DFT results

According to DFT (LDA), the (11-20) face of O3 Pb2 (R-3) (film 5.8 angstroms in thickness) has a calculated smallest direct gap of 1.281 eV.
At the HSEsol level, the (1 0 0) face of Bi1 Li1 Sr1 (Pnma) (film 12.1 angstroms in thickness) (remark: doubtful: the cells may differ in a second way, such as a distortion that only some of them made, so their differences needn't come from the stated change) shows a calculated smallest direct gap of 0.906 eV.
According to vdW-DF-cx, the (100) surface of AgZn2AlSe4 (I-42m) (11.5 Å film) has a calculated smallest direct gap of 1.153 eV.
At the DFT-HSE06 level, the (1 0 0) face of O4 Pt1 Sn1 (Cmmm) (film 16.3 angstroms in thickness) shows a calculated smallest direct gap of 1.139 eV.
According to DFT-HSE06, the (1 0 0) face of Bi1 I1 O2 Ra1 (Cmcm) (film 6.2 angstroms in thickness) has a calculated smallest direct gap of 3.559 eV.
At the HISS level, Ca2MgS3 (P-3m1) shows a calculated smallest direct gap of 4.960 eV and a directional harmonic mean hole mass ⟨1/m_h*⟩⁻¹ of 0.538 m₀.
At the DFT-HSE06 level, the (010) surface of MgPb2SSe2 (Imm2) (11.8 Å film) shows a calculated smallest direct gap of 1.816 eV.
According to DFT-PBEsol, the (0 1 0) face of Ba1 P2 Sr1 Zn1 (Cmc21) (film 8.3 angstroms in thickness) has a calculated smallest direct gap of 0.641 eV.
At the DFT (LDA) level, a sheet of Hf1 Se2 (R-3m) (number of layers: 1) shows a calculated smallest direct gap of 1.294 eV. In experiments on bulk Hf1 Se2 (1T, P-3m1), the smallest direct gap is 2.02 eV (reflectivity).
At the DFT-HSE06 level, the (10-10) face of Al1 As3 In2 (P63mc) (film 3.6 angstroms in thickness) shows a calculated smallest direct gap of 2.262 eV.
At the DFT-r2SCAN level, the (010) surface of K2PbSeTe (P21/m) (13.5 Å film) shows a calculated smallest direct gap of 1.581 eV.
According to HISS, the (10-10) surface of Sc2Te3 (R-3) (8.1 Å film) has a calculated smallest direct gap of 1.333 eV.
According to HSE12, HfO2 (Pmn21) has a calculated smallest direct gap of 6.284 eV. In the lab, HfO2 (monoclinic, P21/c) shows a smallest direct gap of 5.61 eV (powder, 300 K, diffuse reflectance).
According to DFT-HSE06, the (1 0 0) face of ordered InP0.8As0.2 (I-4) (film 18.7 angstroms in thickness) has a calculated smallest direct gap of 1.625 eV.
According to DFT-HSE06, the (1 0 0) face of Ba1 Bi1 H1 Mg1 (P4/nmm) (film 9.4 angstroms in thickness) has a calculated smallest direct gap of 1.620 eV.
At the HSE06+D3 level, a sheet of Bi1 N1 O4 (Aem2) (number of layers: 1) shows a calculated smallest direct gap of 4.508 eV.